Within DFT-PBE, Al1 As3 Ni4 (space group P-6m2) (uniaxial [0001] strain of -1.5%, laterally clamped) is found to have a density of states within about 0.2 eV of the Fermi energy of 0.537 states/eV per atom.
Within PW91, Co1 Pd1 Ru2 Si8 (space group R3m) (at 9 GPa) is found to have a density of states within about 0.4 eV of the Fermi energy of 0.336 states/eV per atom.
ordered FeGe0.25Si0.75 (space group R3) was studied in DFT-PBEsol (remark: doubtful: the gap is so narrow that the bands may be crossed or inverted), where its computed lowest direct band-gap energy E_dir equals 0.141 eV.
D019 Ti3Al was studied in DFT (LDA), where its softest optical mode frequency at q = 0 (negative if unstable) equals 135.1 cm-1.
Within DFT-PBEsol, Co4 Hf1 Nb1 Si4 (space group Cmmm) (+0.8% (010) biaxial strain) is found to have a computed band gap of 0.0 eV.
CaF2 (space group Fm-3m) (-1.5% uniaxial strain along [110]) was studied in PBE+D3(BJ), where its average volume per atom equals 14 Å³ per atom. In the lab, unstrained CaF2 (Fm-3m) shows a volume of 13.59 Å³/atom (diffraction).
Within rev-vdW-DF2, a sheet of Mo1 S6 Ta1 W1 (under an in-plane biaxial strain of -1.2%) is found to have a density of states within about 0.2 eV of the Fermi energy of 0.358 states/eV per atom.
Within PBE+D3(BJ), Re1 S2 Se2 W1 (space group P3m1) is found to have an E_form of -0.5 eV atom⁻¹.
P1 Sb1 Sr3 (space group Pmm2) (keeping the Ca3PSb lattice) was studied in DFT-PBEsol (remark: doubtful: the gap is so narrow that the bands may be crossed or inverted), where its computed band gap equals 0.1 eV.
Within DFT-r2SCAN, Cr1 Fe1 O8 V2 (space group C2/m) is found to have a largest atomic spin magnetic moment of 4.110 μB.
L12 Au3Cu (ε_[001] = -1%, uniaxial) was studied in DFT (LDA), where its average volume per atom equals 16 Å³ per atom. Experiment gives unstrained Au3Cu (Pm-3m) a volume of 15.76 Å³/atom (diffraction).
ordered SnS0.5Se0.5 (space group P4/mmm) was studied in DFT-PBE, where its average volume per atom equals 26 Å³ per atom.